Computed values

Within DFT-PBEsol, ordered NiIn0.25Al0.75 [P4/mmm] is found to have a C33 of 216.1 GPa, a C44 of 93.86 GPa, an isotropic Poisson ratio (VRH) of 0.324, a longitudinal sound velocity vl (polycrystalline) of 5.878 km/s, a transverse sound velocity vt of the polycrystalline aggregate of 3.000 km/s and a θD^el of 430.9 K.
ordered Sc3Al0.5Ga0.5Si2 [C2/m] (biaxially strained by -1.6% in the (001) plane) was studied in DFT-HSE06, where its calculated Eg equals 0.00 eV.
SnSi5 [P3m1] (+3% biaxial strain parallel to (0001), zero out-of-plane strain) was studied in DFT-PBEsol (remark: doubtful: the gap is so narrow that the bands may be crossed or inverted), where its calculated Eg^dir equals 0.172 eV.
Within MS-B86bl, PdAlSn [F-43m] is found to have a formation enthalpy of -0.57 eV atom⁻¹.
Ga3B2NAs4 [R3m] (on the lattice of Ga3B2NP4) was studied in DFT-r2SCAN, where its ⟨dNN⟩ equals 2.027 Å.
Within rev-vdW-DF2, Al3Ni2 [Cmmm] is found to have a density of states within about 0.2 eV of the Fermi energy of 0.381 states/eV per atom.
silver zinc tin sulfide [I-4] (under 4 GPa) was studied in PET-OMAD-S (machine-learned potential), where its cell volume per atom equals 21.1 A^3/atom.
Within HSE06+BSE, NaSbW2O8 [I-4] is found to have an EB of the lowest-lying direct exciton of 0.546 eV, an energy of the lowest optically active exciton of 3.343 eV and an index of refraction at 589 nm (excitons included) of 2.499.
lead(IV) oxide [I41/amd] (biaxially strained by -1.5% in the (100) plane) was studied in DFT (LDA) (remark: without LO-TO splitting), where its highest optical phonon frequency at Γ equals 695 cm^-1. In the lab, unstrained PbO2 (P42/mnm) shows a highest zone-centre phonon of 653 cm⁻¹ (Raman).
InNbO4 [P2/c] was studied in PET-OMat-S+D3(BJ) (machine-learned potential), where its lattice thermal conductivity (κxx + κyy + κzz)/3 at room temperature equals 8.980 W/(m·K) and its κl,avg (300 K, no isotope scattering) equals 8.987 W/(m·K).
Within DFT-r2SCAN, TiSnS4 [I-4] is found to have a harmonic average of the effective mass of holes over crystal directions of 0.954 m₀.
Zn4Pb2Se4TeS [Cm] was studied in DFT-PBEsol, where its lowest optical phonon frequency at Γ (imaginary shown as negative) equals 23.28 cm^-1.
Within DFT-HSE06, MnPt2 [Immm] (remark: not the ground state) is found to have a magnetic moment per atom of 1.56 μ_B/atom.
Within MACE-MPA-0+D3(BJ) (machine-learned potential), CsNbS2 [P-6m2] (remark: without LO-TO splitting) is found to have a highest optical phonon frequency at Γ of 375 cm^-1.
Pd5In [R32] was studied in SCAN+rVV10, where its density of states within about 0.2 eV of the Fermi energy equals 0.769 states/eV per atom.
ordered Ga0.5Al0.5As0.5Sb0.5 [P3m1] (biaxially strained by -2.4% in the (0001) plane) was studied in DFT-r2SCAN, where its E(ε) − E(0) equals 14.86 meV per atom and its average in-plane stress (σxx + σyy)/2 (tensile > 0) equals -3.967 GPa.